Computed values

| crystal | symmetry | experimental value | functional | result |
|---|---|---|---|---|
| MnY4S7 | Cm | - | r2SCAN | calculated smallest valence-to-conduction band separation at the same k-point 1.26 eV |
| CuAuSe4 | P21/m | - | HSE06 | calculated smallest valence-to-conduction band separation at the same k-point 1.15 eV |
| diamminenickel(II) iodide | Imm2 | - | HSE06+D3 | calculated smallest valence-to-conduction band separation at the same k-point 3.09 eV; density ρ 3.38 g/cm³ |
| Re2NaKO8 | I-4 | - | r2SCAN | calculated smallest valence-to-conduction band separation at the same k-point 4.36 eV |
| OsK2O2Cl4 | I4/mmm | - | HSE06 | calculated smallest valence-to-conduction band separation at the same k-point 3.34 eV |
| ScAc2LuO6 | P21/c | - | HSE06 | calculated smallest valence-to-conduction band separation at the same k-point 5.69 eV; density ρ 8.75 g/cm³; energy relative to competing phases 11 meV atom⁻¹ |
| MnNiAc2O6 | R-3 | - | PBE+U | calculated smallest valence-to-conduction band separation at the same k-point 1.64 eV |
| Tc3S2Br5 | R3 | - | r2SCAN+rVV10 | calculated smallest valence-to-conduction band separation at the same k-point 1.50 eV |
| MgPb2F6 | P21 | - | HSE06 | calculated smallest valence-to-conduction band separation at the same k-point 6.30 eV |
| Al2Sr3As4 | C2/c | - | HSE06 | calculated smallest valence-to-conduction band separation at the same k-point 1.78 eV |
| NbScCa2O6 | P21/c | - | HSE06 | calculated smallest valence-to-conduction band separation at the same k-point 4.91 eV |
| Pt2NaSe3 | P-3m1 | - | HSE06 | calculated smallest valence-to-conduction band separation at the same k-point 1.53 eV |
| ZrH4Si2O4 | P-4m2 | - | HSE06 | calculated smallest valence-to-conduction band separation at the same k-point 6.31 eV |
| Mg(IO3)(IO4) | Pmn21 | - | HSE06 | calculated smallest valence-to-conduction band separation at the same k-point 3.73 eV |
| Hg3Li8S6 | C2 | - | r2SCAN+rVV10 | calculated smallest valence-to-conduction band separation at the same k-point 2.43 eV |
| LaBS3 | Pna21 | band gap 2.9 eV (powder, diffuse reflectance) | HSEsol | calculated smallest valence-to-conduction band separation at the same k-point 3.38 eV; density ρ 4.00 g/cm³ |
| Ag3TeBr | R3 | - | HSE06 | calculated smallest valence-to-conduction band separation at the same k-point 1.72 eV |
| GaHfS3 | P-3m1 | - | HSE06 | calculated smallest valence-to-conduction band separation at the same k-point 2.26 eV |
| Hg4O2BrF | Cc | - | HSE06 | calculated smallest valence-to-conduction band separation at the same k-point 2.80 eV |
| MoYN2I2 | P21/m | - | HSE06 | calculated smallest valence-to-conduction band separation at the same k-point 1.11 eV |
| TiCu2Cl6 | R-3 | - | HSE06 | calculated smallest valence-to-conduction band separation at the same k-point 1.99 eV |
| alpha-mercury diiodide | P42/nmc | band gap 2.1 eV (tetragonal (red), single crystal) | HSE06 | calculated smallest valence-to-conduction band separation at the same k-point 2.05 eV |
| SnTa2O6 | C2/c | - | r2SCAN | calculated smallest valence-to-conduction band separation at the same k-point 2.47 eV |
| NbLi4S2Cl3 | R3m | - | HSE06+D3 | calculated smallest valence-to-conduction band separation at the same k-point 1.85 eV; density ρ 3.26 g/cm³; energy relative to competing phases 31 meV atom⁻¹ |